First-principles data

Mg$_3$NiTi$_5$N$_9$(401) slab (C2/m, No. 12) by r²SCAN -> surface formation energy 1.32 J m-2
CdTh$_4$Te$_3$ (Im$\bar{3}$m, No. 229) by r2SCAN+rVV10 -> density 10.46 g/cc, ΔE vs. competing phases 116 meV per atom, atomisation energy per atom 5.16 eV atom⁻¹, N(E$_F$) 0.97 per eV per atom
Zn$_3$SnSe$_5$ (C222, No. 21) by r2SCAN+rVV10 -> formation energy per atom -0.68 eV atom⁻¹
K$_2$Ag$_4$Te$_3$ (C2/m, No. 12) by HSE06 -> computed smallest direct gap 0.75 eV, computed band gap in the presence of spin-orbit coupling 0.66 eV
InI2 (Pnna) by HSEsol -> average volume per atom 42.0 A^3/atom; vs experiment: volume 42.98 Å³/atom (diffraction)
La2FeVO6 (P21/c) by r2SCAN+U -> density 6.54 g/cc, ΔE vs. competing phases 7 meV per atom
NbW$_3$O$_8$ (Imm2, No. 44) by r2SCAN+U -> net magnetization 0.00 μB/atom
Pt$_4$Au$_5$P (P$\bar{3}$m1, No. 164) by r²SCAN -> density 18.31 g/cc, ΔE vs. competing phases 140 meV per atom, atomisation energy per atom 4.34 eV atom⁻¹, N(E$_F$) 0.42 per eV per atom